Measurements on unstrained ZnMnTe2 (alloy, F-43m) find an optical gap of 2.0 eV (UV-vis-NIR absorption edge). At the optB88-vdW level, ZnMnTe$_2$ (space group No. 47) (+1.5% biaxial strain in the (010) plane) shows a computed band gap of 0.00 eV.
According to DFT-r2SCAN, GeSi$_3$ (space group No. 166) has a lowest zone-center optical phonon frequency (negative if imaginary) of 58.23 1/cm.
According to PBE0, Ge3Si (space group P3m1) (-1.2% biaxial strain in the (0001) plane) (remark: doubtful: the step to a band edge, which was taken from another method's bands, may not hold here) has a computed band gap of 1.49 eV.
According to DFT-PBE, cubic double perovskite Sr$_2$ZnMoO$_6$ (+0.75% biaxial strain in the (110) plane) has a computed smallest direct gap of 2.339 eV.
At the MACE-MPA-0 (machine-learned potential) level, GeSi$_3$C (space group No. 160) shows a volume of 16.7 Å^3/atom.
According to PBE+U, FeSb2O4 (space group P42/mbc) has a formation enthalpy of -1.71 eV per atom.
At the rSCAN level, Sb$_2$B$_3$N$_5$ (space group No. 160) shows a DOS near E$_F$ (about ±0.2 eV) of 0.267 states/eV per atom.
According to DFT-r2SCAN, InAlAsSb (space group Pm) has a volume of 28.7 Å^3/atom.
According to DFT-PBE, La2YLuO6 (space group Pm) has a formation enthalpy of -3.49 eV per atom.
At the DFT-PBE level, a freestanding sheet of TiSTe (+3% uniaxial strain along a shortest lattice vector, other dimensions held) (remark: doubtful) shows an electron work function of 4.97 eV.
According to SevenNet-l3i5 (machine-learned potential), Au$_2$AgSn (space group No. 187) (+1.6% biaxial strain in the (0001) plane) has a strain energy per atom of 3.141 meV atom⁻¹ and a direction-averaged in-plane stress σ$_{ip}$ (positive for tension) of 1.393 GPa.
According to PET-OMat-S (machine-learned potential), WMoO$_6$ (space group No. 25) (+1% biaxial strain in the (010) plane) has a volume of 14.6 Å^3/atom.
When MgBe2N2 (P-3m1) is measured, the volume is 7.70 Å³/atom (diffraction). At the DFT (LDA) level, MgBe$_2$N$_2$ (space group No. 164) shows a volume of 7.4 Å^3/atom.
According to vdW-DF2, NbSeTe (space group No. 187) has a formation enthalpy of -0.54 eV per atom.
At the DFT-PBEsol level, IrRu (space group No. 166) shows a DOS near E$_F$ (about ±0.4 eV) of 0.908 states/eV per atom.
According to HSE06@PBE, Ga$_3$AlAsP$_2$Sb (space group No. 38) has a computed band gap of 1.14 eV.
At the HSE06@PBE level, SnSiO4 (space group Cmmm) (-2% biaxial strain in the (001) plane) shows a computed band gap of 4.40 eV.
At the DFT-r2SCAN level, a freestanding sheet of InTe shows an ionization potential of 5.66 eV.
According to rev-vdW-DF2, AlB$_2$P$_3$ (space group No. 63) has a volume of 17.4 Å^3/atom.
At the DFT-r2SCAN level, Si$_7$C (space group No. 12) shows a minimum first-shell coordination distance d$_{min}$ of C of 1.949 Å and a distance from carbon to the furthest atom in its first coordination sphere of 2.114 Å.
At the DFT-PBEsol level, ScInN$_2$ (space group No. 25) (+0.75% biaxial strain in the (001) plane) shows a distance from nitrogen to the furthest atom in its first coordination sphere of 2.337 Å and a strain component in the direction normal to (001) of -0.438 %.
According to PET-OMAD-S+D3(BJ) (machine-learned potential), SnGeS$_4$ (space group No. 10) has a formation enthalpy of -0.50 eV per atom.
According to DFT-PBE, Cs3NiF5 (space group P4/mbm) has a formation enthalpy of -2.37 eV per atom.
At the DFT-r2SCAN level, Sn2STe (space group P4/mmm) (at 0.5 GPa) (remark: without LO-TO splitting) shows a maximum zone-center phonon frequency (no LO-TO splitting) of 101 1/cm.